Calculations on wolframite-type NiWO4 with HSE (remark: without LO-TO splitting) yield a highest-frequency Γ mode without LO–TO splitting of 915 1/cm. In experiments on it, the highest zone-centre phonon is 892 cm⁻¹ (monoclinic wolframite, single crystal, 300 K, polarized Raman scattering).
Calculations on tetragonal MgF2 with r²SCAN0 (remark: without LO-TO splitting) yield a highest-frequency Γ mode without LO–TO splitting of 530 1/cm. Experiment gives MgF2 (P42/mnm) a highest zone-centre phonon of 511.2 cm⁻¹ (rutile, single crystal, 300 K, Raman spectroscopy).
Calculations on B20 FeSi with PBE+D3 (remark: without LO-TO splitting) yield a highest-frequency Γ mode without LO–TO splitting of 485 1/cm. As measured, it has a highest zone-centre phonon of 454 cm⁻¹ (cubic B20, single crystal, 4 K, far-infrared reflectivity).
With AM05, we obtain for rock-salt NbC (space group Fm-3m) (remark: without LO-TO splitting) a highest-frequency Γ mode without LO–TO splitting of 545 1/cm. As measured, it has a zone-centre TO phonon of 17 THz (zone-centre optical mode, TO and LO not distinguished).